DFT results

Q: What does r2SCAN+U give for CrVMoO7 (P-1) (at a temperature of 600 K)?
A: The lattice thermal conductivity (a) is 2.4 W/(m K), the lattice thermal conductivity (b) is 1.6 W/(m K) and the lattice thermal conductivity (c) is 1.8 W/(m K).

Task: estimate the r2SCAN meta-GGA result for witherite (BaCO3) (Pnma) (at a temperature of 300 K).
Answer: lattice thermal conductivity 2.9 W/(m K), isotopically pure lattice thermal conductivity 2.9 W/(m K), lattice thermal conductivity in 100 nm grains 2.3 W/(m K), lattice thermal diffusivity 1.6 mm²/s and heat capacity weighted anharmonic linewidth percent of frequency 2.1
In the lab, it shows a thermal conductivity of 2.3 W/(m K) (polycrystal, 99% dense, 308 K, steady state).

Q: What does r2SCAN meta-GGA give for CaAgVO4 (Pnma) (at a temperature of 300 K)?
A: The lattice thermal conductivity is 1.9 W/(m K), the isotopically pure lattice thermal conductivity is 2.0 W/(m K), the lattice thermal conductivity in 100 nm grains is 1.8 W/(m K), the lattice thermal diffusivity is 0.83 mm²/s and the heat capacity weighted anharmonic linewidth percent of frequency is 5.1.

Task: estimate the r2SCAN+U result for Fe2(HPO3)3 (P63/m) (at a temperature of 600 K).
Answer: lattice thermal conductivity 2.1 W/(m K), isotopically pure lattice thermal conductivity 2.1 W/(m K), lattice thermal conductivity in 100 nm grains 1.8 W/(m K), lattice thermal diffusivity 0.79 mm²/s and heat capacity weighted anharmonic linewidth percent of frequency 4.3

Q: What does r2SCAN+rVV10 give for Cu2(OH)3Cl (P21/m) (at a temperature of 300 K)?
A: The lattice thermal conductivity (a) is 4.4 W/(m K), the lattice thermal conductivity (b) is 8.4 W/(m K) and the lattice thermal conductivity (c) is 2.0 W/(m K).

Q: What does r2SCAN meta-GGA give for PbBAsO5 (P31) (at a temperature of 300 K)?
A: The lattice thermal conductivity (a) is 0.74 W/(m K), the lattice thermal conductivity (b) is 0.74 W/(m K) and the lattice thermal conductivity (c) is 2.5 W/(m K).

Task: estimate the r2SCAN meta-GGA result for Cd2Os(CN)6 (P-31m) (at a temperature of 300 K).
Answer: lattice thermal conductivity (a) 2.6 W/(m K), lattice thermal conductivity (b) 2.6 W/(m K) and lattice thermal conductivity (c) 3.1 W/(m K)

Task: estimate the r2SCAN meta-GGA result for Cs3B6H12S4Br (P63mc) (at 300 K).
Answer: lattice thermal conductivity (a) 0.33 W/(m K), lattice thermal conductivity (b) 0.33 W/(m K) and lattice thermal conductivity (c) 0.46 W/(m K)

Task: estimate the r2SCAN meta-GGA result for NASICON-type CaTi4(PO4)6 (at a temperature of 300 K).
Answer: lattice thermal conductivity (a) 1.9 W/(m K), lattice thermal conductivity (b) 1.9 W/(m K) and lattice thermal conductivity (c) 1.7 W/(m K)

Q: What does r2SCAN meta-GGA give for CsErP2O7 (P21/c) (at a temperature of 300 K)?
A: The lattice thermal conductivity is 0.96 W/(m K), the isotopically pure lattice thermal conductivity is 0.96 W/(m K), the lattice thermal diffusivity is 0.56 mm²/s and the heat capacity weighted anharmonic linewidth percent of frequency is 2.8.

Q: What does r2SCAN meta-GGA give for CoSb3 skutterudite (at a temperature of 300 K)?
A: The lattice thermal conductivity is 12 W/(m K), the lattice thermal conductivity in 100 nm grains is 4.9 W/(m K) and the lattice thermal diffusivity is 7.4 mm²/s.
Experiment gives it a thermal conductivity of 5 W/(m K) (skutterudite, 300 K).

Task: estimate the r2SCAN meta-GGA result for CsNp(PO4)2 (P-3) (at a temperature of 300 K).
Answer: lattice thermal conductivity 1.3 W/(m K), isotopically pure lattice thermal conductivity 1.3 W/(m K), lattice thermal diffusivity 0.79 mm²/s and heat capacity weighted anharmonic linewidth percent of frequency 3.2

Task: estimate the r2SCAN meta-GGA result for Na2Se2O7 (P-1) (at a temperature of 300 K).
Answer: lattice thermal conductivity 1.1 W/(m K), isotopically pure lattice thermal conductivity 1.1 W/(m K), lattice thermal conductivity in 100 nm grains 0.99 W/(m K), lattice thermal diffusivity 0.49 mm²/s and heat capacity weighted anharmonic linewidth percent of frequency 5.2

Q: What does r2SCAN+U give for KV(HPO3)2 (Cmc21) (at 300 K)?
A: The lattice thermal conductivity (a) is 2.4 W/(m K) and the lattice thermal conductivity (c) is 0.65 W/(m K).

Q: What does r2SCAN meta-GGA give for K2CdP2O7 (C2/c) (at 300 K)?
A: The lattice thermal conductivity is 1.5 W/(m K), the isotopically pure lattice thermal conductivity is 1.5 W/(m K), the lattice thermal conductivity in 100 nm grains is 1.3 W/(m K), the lattice thermal diffusivity is 0.70 mm²/s and the heat capacity weighted anharmonic linewidth percent of frequency is 3.3.

Q: What does r2SCAN meta-GGA give for LiH2PO3 (Pna21) (at a temperature of 300 K)?
A: The lattice thermal conductivity is 3.2 W/(m K), the isotopically pure lattice thermal conductivity is 3.2 W/(m K), the lattice thermal conductivity in 100 nm grains is 2.6 W/(m K), the lattice thermal diffusivity is 1.5 mm²/s and the heat capacity weighted anharmonic linewidth percent of frequency is 2.1.

Q: What does r2SCAN+rVV10 give for BSeF (R3m) (at a temperature of 600 K)?
A: The lattice thermal conductivity (a) is 9.3 W/(m K) and the lattice thermal conductivity (b) is 9.3 W/(m K).

Task: estimate the r2SCAN meta-GGA result for Cs2B12H12 (Fm-3) (at a temperature of 300 K).
Answer: lattice thermal conductivity 1.2 W/(m K), isotopically pure lattice thermal conductivity 1.2 W/(m K), lattice thermal conductivity in 100 nm grains 0.81 W/(m K), lattice thermal diffusivity 1.0 mm²/s and heat capacity weighted anharmonic linewidth percent of frequency 2.2

Q: What does r2SCAN meta-GGA give for Ca(N3)2 (Fddd) (at a temperature of 300 K)?
A: The lattice thermal conductivity (a) is 3.6 W/(m K), the lattice thermal conductivity (b) is 3.6 W/(m K) and the lattice thermal conductivity (c) is 2.2 W/(m K).

Q: What does r2SCAN meta-GGA give for Y(SeO4)F (C2/m) (at a temperature of 300 K)?
A: The lattice thermal conductivity (a) is 3.3 W/(m K), the lattice thermal conductivity (b) is 2.6 W/(m K) and the lattice thermal conductivity (c) is 2.9 W/(m K).

Task: estimate the r2SCAN+U result for MgCoP4O12 (C2/c) (at a temperature of 300 K).
Answer: lattice thermal conductivity 2.7 W/(m K), isotopically pure lattice thermal conductivity 2.7 W/(m K), lattice thermal conductivity in 100 nm grains 2.2 W/(m K), lattice thermal diffusivity 1.2 mm²/s and heat capacity weighted anharmonic linewidth percent of frequency 1.8